Calculated properties

r2SCAN run on Heusler MnFe2Si, +3% biaxial strain in the (001) plane (remark: doubtful: the run may have ended in a false, metastable or unconverged electronic or spin state) finished: volume per atom = 11.0 Å³ per atom; vs experimental value: unstrained MnFe2Si (Fm-3m): volume 10.92 Å³/atom (diffraction)
PBEsol run on tetragonal scheelite bismuth vanadate, +0.8% biaxial strain in the (001) plane finished: volume per atom = 12.7 Å³ per atom; vs experimental value: unstrained BiVO4 (Pbcn): volume 13.44 Å³/atom (diffraction)
PBEsol run on rock-salt cadmium telluride, -1.5% biaxial strain in the (111) plane finished: volume per atom = 26.5 Å³ per atom; vs experimental value: unstrained CdTe (F-43m): volume 34.01 Å³/atom (diffraction)
rev-vdW-DF2 run on In3GaN3Sb [P3m1], +0.5% uniaxial strain along [0001] finished: volume per atom = 18.7 Å³ per atom
bond-order (force field) run on sphalerite-type cadmium selenide, +1.6% biaxial strain in the (110) plane finished: volume per atom = 28.1 Å³ per atom; vs experimental value: unstrained CdSe (P63mc): volume 28.05 Å³/atom (diffraction)
HSE06 run on orthorhombic W2Mo [Cmcm] finished: volume per atom = 15.7 Å³ per atom
HSE06 run on orthorhombic ZrPdSi [Pnma] finished: volume per atom = 16.3 Å³ per atom
MACE-MPA-0 (machine-learned potential) run on tetragonal Sc5Rh4Pd [P4/mmm] finished: volume per atom = 17.1 Å³ per atom
SevenNet-l3i5 (machine-learned potential) run on MnNi3 [I4/mmm] finished: volume per atom = 11.2 Å³ per atom; vs experimental value: MnNi3 (Pm-3m): volume 11.60 Å³/atom (diffraction)
LDA run on rhombohedral LiKPb2Cl6 [R3] finished: volume per atom = 26.8 Å³ per atom
r²SCAN+rVV10 run on orthorhombic MnGaSi [Pnma] finished: volume per atom = 12.0 Å³ per atom
BEEF-vdW run on 1T''-vanadium ditelluride [C2/m], +2% biaxial strain in the (010) plane finished: volume per atom = 26.5 Å³ per atom